Eu3PbN [Pm-3m] was studied in r2SCAN+rVV10, where its volume per atom equals 25.2 A^3/atom.
Rb3CrO4F [I4/mcm] was studied in r2SCAN meta-GGA, where its volume per atom equals 18.8 A^3/atom.
ordered Cs1.5K0.5O [R-3m] was studied in r2SCAN meta-GGA, where its volume per atom equals 33.2 A^3/atom.
Within r2SCAN+rVV10, Pt2SnS6 [P-31m] is found to have a volume per atom of 21.1 A^3/atom.
Within r2SCAN meta-GGA, Lu2HgF8 [C2/m] is found to have a volume per atom of 12.3 A^3/atom.
Within r2SCAN meta-GGA, Cu2AuAl [P4/nmm] is found to have a volume per atom of 13.6 A^3/atom.
Gd2O2(SeO4) [I-42m] was studied in r2SCAN meta-GGA, where its volume per atom equals 14.0 A^3/atom.
InOCl [C2/m] was studied in HSEsol, where its volume per atom equals 18.6 A^3/atom.
Within r2SCAN+rVV10, TlLuTe2 [R3m] is found to have a volume per atom of 33.4 A^3/atom.
Within r2SCAN meta-GGA, RbPt2Ge2 [I4/mmm] is found to have a volume per atom of 23.9 A^3/atom.
Within r2SCAN+U, K2VF5·H2O [C2/c] is found to have a volume per atom of 13.6 A^3/atom. As measured, K2VF5·H2O (C2/c) has a volume of 13.87 Å³/atom (293 K, diffraction).
defect pyrochlore thallium niobate was studied in r2SCAN+rVV10, where its volume per atom equals 15.0 A^3/atom.
Within DFT (PBE), Sr2FeSbO6 [P2_1/c] is found to have a volume per atom of 12.9 A^3/atom.
Within r2SCAN+rVV10, Hf2TaTc [P4mm] is found to have a volume per atom of 18.6 A^3/atom.
Within r2SCAN+U, TlCrF3 [P2_1/c] is found to have a volume per atom of 16.5 A^3/atom.
CoNbO4 [I4_1md] was studied in r2SCAN+U, where its volume per atom equals 10.3 A^3/atom. Experimentally, CoNbO4 (C2/m) has a volume of 11.76 Å³/atom (diffraction).